| Crystal | Space group | System | Theory | Remark | Result | expt. |
|---|---|---|---|---|---|---|
| tetragonal Mo5Ge3 | I4/mcm, no. 140 | - | PBE | - | density of states within about 0.4 eV of the Fermi level 0.642 states/eV per atom | - |
| Ti4S7Se | P3m1 | - | rev-vdW-DF2 | - | density of states within about 0.4 eV of the Fermi level 0.309 states/eV per atom | - |
| Nb2CN | P-3m1 | P-3m1 order with 25% unlike pairs | PBEsol | - | density of states within about 0.4 eV of the Fermi level 0.399 states/eV per atom; energy relative to the P-3m1 order with 8% unlike pairs -24.07 meV/atom | - |
| hexagonal Ti3V2Ge3 | P6_3/mcm, no. 193 | +1.6% uniaxial strain along [0001] | LDA (VWN) | - | density of states within about 0.4 eV of the Fermi level 0.779 states/eV per atom | - |
| TaRe3S6Te2 | P-6m2 | - | PBE+D3(BJ) | - | density of states within about 0.4 eV of the Fermi level 0.661 states/eV per atom; spin polarisation near the Fermi level 7.66 %; largest spin moment on one atom 0.365 μB | - |
| tetragonal PdMnSb | I-4m2, no. 119 | - | SCAN | not the ground state | density of states within about 0.4 eV of the Fermi level 0.383 states/eV per atom; largest spin moment on one atom 4.193 μB | PdMnSb (half-Heusler, F-43m): ordered moment = 3.95 μB (for Mn, spin moment only, XMCD sum rules) |
| monoclinic HfTiSe3Te | P2_1/m, no. 11 | - | r2SCAN+rVV10 | - | density of states within about 0.4 eV of the Fermi level 0.247 states/eV per atom | - |
| orthorhombic HfTi3Se8 | Cmmm, no. 65 | - | PBEsol | doubtful | density of states within about 0.4 eV of the Fermi level 0.664 states/eV per atom; spin polarisation near the Fermi level 42.28 % | - |
| hexagonal Ge3As4 | P6_3/m, no. 176 | - | PBE+D3(BJ) | - | density of states within about 0.4 eV of the Fermi level 0.288 states/eV per atom | - |
| rhombohedral BaCo2SbAsO8 | R3, no. 146 | on the lattice of BaCo2AsPO8 | PBE | - | density of states within about 0.4 eV of the Fermi level 0.315 states/eV per atom; spin polarisation near the Fermi level -94.73 %; largest spin moment on one atom 2.543 μB | - |
| monoclinic Zr2TiN3 | P2_1/m, no. 11 | - | PW91 | - | density of states within about 0.4 eV of the Fermi level 0.366 states/eV per atom | - |
| orthorhombic LiMg2O4 | Imma, no. 74 | - | PBEsol | doubtful | density of states within about 0.4 eV of the Fermi level 0.162 states/eV per atom | - |
| hexagonal WAl5 | P6_322, no. 182 | - | r²SCAN | - | density of states within about 0.4 eV of the Fermi level 0.169 states/eV per atom | - |
| orthorhombic Ni2Si | Pnma, no. 62 | +1.5% biaxial strain in the (001) plane | PBEsol | - | density of states within about 0.4 eV of the Fermi level 0.417 states/eV per atom; energy relative to the unstrained cell 4.698 meV/atom; mean in-plane stress, positive in tension 4.723 GPa | - |
| YMn6Sn6 | P6/mmm | - | WC | - | density of states within about 0.4 eV of the Fermi level 0.595 states/eV per atom; spin polarisation near the Fermi level -15.96 %; largest spin moment on one atom 2.355 μB | ordered moment = 1.95 μB (single crystal, for Mn, 1.5 K, single-crystal neutron diffraction) |
| monoclinic Ta3Co8Al | C2/m, no. 12 | - | PBE | - | density of states within about 0.4 eV of the Fermi level 0.700 states/eV per atom | - |
| trigonal WPt3SSe7 | P3m1, no. 156 | - | LDA | - | density of states within about 0.4 eV of the Fermi level 0.341 states/eV per atom | - |
| HfW2TiO8 | Pmmm | -0.8% biaxial strain in the (010) plane | PBE | - | density of states within about 0.4 eV of the Fermi level 0.586 states/eV per atom; energy relative to the unstrained cell 2.482 meV/atom; mean in-plane stress, positive in tension -4.304 GPa | - |
| orthorhombic Li7Pb2 | Cmmm, no. 65 | - | r2SCAN+SOC | - | density of states within about 0.4 eV of the Fermi level 0.186 states/eV per atom | - |
| hexagonal HfZrN2 | P-6m2, no. 187 | P-6m2 order with 25% unlike pairs | r²SCAN | - | density of states within about 0.4 eV of the Fermi level 0.242 states/eV per atom | - |
| tetragonal AuMnSb | I-4m2, no. 119 | - | PBEsol | - | density of states within about 0.4 eV of the Fermi level 0.282 states/eV per atom; largest spin moment on one atom 4.046 μB | AuMnSb (F-43m): ordered moment = 4.2 μB (for Mn) |
| monoclinic TaSi5C3Ge3 | Cm, no. 8 | - | r²SCAN | - | density of states within about 0.4 eV of the Fermi level 0.283 states/eV per atom | - |
| trigonal Hf2WMo3N6 | P3m1, no. 156 | at 1.5 GPa | r²SCAN | - | density of states within about 0.4 eV of the Fermi level 0.384 states/eV per atom | - |
| hexagonal FeGe | P6/mmm, no. 191 | spins ferromagnetic | PBE | - | density of states within about 0.4 eV of the Fermi level 0.833 states/eV per atom; spin polarisation near the Fermi level -47.05 %; largest spin moment on one atom 1.445 μB | FeGe (hexagonal, P6/mmm): ordered moment = 1.7 μB (for Fe, neutron diffraction) |
| rhombohedral HfNb6N7 | R-3m, no. 166 | - | PBE | - | density of states within about 0.4 eV of the Fermi level 0.444 states/eV per atom | - |
| orthorhombic Nb8C3N5 | Amm2, no. 38 | - | PBEsol | - | density of states within about 0.4 eV of the Fermi level 0.417 states/eV per atom | - |
| cubic Mn3Ni2Si | Fd-3m, no. 227 | +1% biaxial strain in the (001) plane | r2SCAN+rVV10 | - | density of states within about 0.4 eV of the Fermi level 0.368 states/eV per atom; spin polarisation near the Fermi level 7.95 %; largest spin moment on one atom 3.619 μB | - |
| cubic Cu3AgN | Pm-3m, no. 221 | - | r²SCAN | doubtful | density of states within about 0.4 eV of the Fermi level 0.308 states/eV per atom | - |
| cubic Pt3Al7 | Im-3m, no. 229 | - | PBE | doubtful | density of states within about 0.4 eV of the Fermi level 0.255 states/eV per atom | - |
| tetragonal Mn2AuAl | P4/mmm, no. 123 | on the lattice of Mn2AuZn | PBEsol | - | density of states within about 0.4 eV of the Fermi level 0.573 states/eV per atom; largest spin moment on one atom 3.265 μB | - |
| trigonal W3Nb3Al2C4 | P3m1, no. 156 | - | r²SCAN | - | density of states within about 0.4 eV of the Fermi level 0.461 states/eV per atom | - |
| orthorhombic Ba2SmCu3O7 | Pmmm, no. 47 | +1.2% biaxial strain in the (001) plane | PBEsol | - | density of states within about 0.4 eV of the Fermi level 0.690 states/eV per atom; spin polarisation near the Fermi level 54.10 %; mean in-plane stress, positive in tension 3.442 GPa | - |